Simulation summary

With r2SCAN meta-GGA, we obtain for Mn3Co20B6 in Fm-3m a net spin moment of 1.3 μB per atom. In experiments on Mn3Co20B6 (alloy, Fm-3m), the saturation moment per atom is 0.6931 μB (6 K, SQUID magnetometry).

With r²SCAN+rVV10, we obtain for intermetallic HfNbSn in No. 139 a net spin moment of 0.0 μB per atom.